DFT results

DFT-r2SCAN gives TaRuRhNi (Pmmm) an EPC constant λ of 0.317 and an electron mean free path (EMFP) at room temperature of 7.499 nm.
DFT-PBEsol gives Cr1 In1 Ru2 (R-3m) (remark: not the ground state) a formation energy per atom of 0.19 eV per atom.
DFT-HSE06 gives Ni2 Sc1 Si2 (I4/mmm) a formation energy per atom of -0.82 eV per atom.
MACE-MPA-0 (machine-learned potential) gives In1 S2 Sc1 (P6_3/mmc) a lowest optical phonon frequency at Γ (imaginary shown as negative) of 33.42 1/cm.
SOGGA gives Al1 Cu1 Pd1 Rh1 (F-43m) a volume per atom of 13.0 A^3/atom.
HSE12 predicts that CdPt5Sb (P4/mmm) has a lowest optical phonon frequency at Γ (imaginary shown as negative) of 71.98 1/cm.
DFT-PBEsol gives Hf2 O6 Pb1 Sn1 (R3m) a formation energy per atom of -2.56 eV per atom.
optB86b-vdW gives LiAg2SbS4 (I-4) a volume per atom of 23.1 A^3/atom.
DFT-HSE06 gives Y2C electride (R-3m) (biaxial ε∥ = -0.8%, (0001) plane) (remark: without LO-TO splitting) a highest phonon wavenumber at q = 0 (without LO–TO splitting) of 410 1/cm.
WC gives PMCA Cu2ZnSnS4 a formation energy per atom of -0.47 eV per atom. Experimentally, Cu2ZnSnS4 (I-4) has a formation enthalpy of -468 kJ/mol (at 298 K, by reaction calorimetry from simple sulphides).
DFT-r2SCAN predicts that Au1 La1 S1 Sr1 Te2 (Cmcm) has a lowest optical phonon frequency at Γ (imaginary shown as negative) of -25.65 1/cm.
DFT-HSE06 predicts that Ba2TaS2Se2 (I4/mmm) (remark: without LO-TO splitting) has a highest phonon wavenumber at q = 0 (without LO–TO splitting) of 371 1/cm.
optB88-vdW predicts that Se4 Sn3 Te2 (C2/m) has a formation energy per atom of -0.22 eV per atom.
DFT-r2SCAN gives Sc2 Se4 Sn1 (C2/m) a CBM effective mass of 0.39 m_0.
DFT-HSE06 predicts that La1 O6 Pt1 Sb1 (P312) (+1.6% biaxial strain in (0001), no Poisson relaxation) has a computed min. direct gap of 4.096 eV.
SOGGA predicts that Ag4 Br2 Cl1 H1 (P2/m) has a volume per atom of 18.5 A^3/atom.